Calculated properties

When PbNi6Ti [P4/mmm, no. 123] is calculated with PET-OMat-S (machine-learned potential), the volume is 12.7 Å³/atom.
When Cu2CdSiO2Te2 [C2] is calculated with DFT (PBEsol), the volume is 18.8 Å³/atom.
When Mn2CrBr6 [C2/m, no. 12] is calculated with r2SCAN+rVV10, the volume is 26.6 Å³/atom.
When HfSnSi4CGe5 [R3] is calculated with MACE-MPA-0 (machine-learned potential) (remark: doubtful: it relaxed to a cell whose proportions differ from the given one's by over 8%), the volume is 19.3 Å³/atom.
We ran DFT (PBEsol) on Ag4FeSc5 [P4/mmm, no. 123] and found that its volume is 18.3 Å³/atom.
When bcc chromium (-1% isotropic strain within the (001) plane) is calculated with r2SCAN meta-GGA, the volume is 11.1 Å³/atom. As measured, unstrained Cr (Im-3m) has a volume of 11.99 Å³/atom (diffraction).
We ran r2SCAN meta-GGA on Cu2Ba2AsSbF2 [P4mm, no. 99] and found that its volume is 21.7 Å³/atom.
When C14H10 [P21] (at 2 GPa) is calculated with rVV10, the volume is 8.5 Å³/atom. When C14H10 (P21) at ambient pressure is measured, the volume is 10.09 Å³/atom (diffraction).
When Pt4ScSr3 [P4/mmm, no. 123] is calculated with HSE03, the volume is 22.8 Å³/atom.
We ran r2SCAN+rVV10 on Al2PtTi [P2_1/m, no. 11] and found that its volume is 15.1 Å³/atom.
We ran DFT (PBEsol) on RhAuCu4 [Pmmm] and found that its volume is 12.7 Å³/atom.
When AgAlSe2O8 [C2/m] is calculated with r2SCAN meta-GGA, the volume is 12.9 Å³/atom.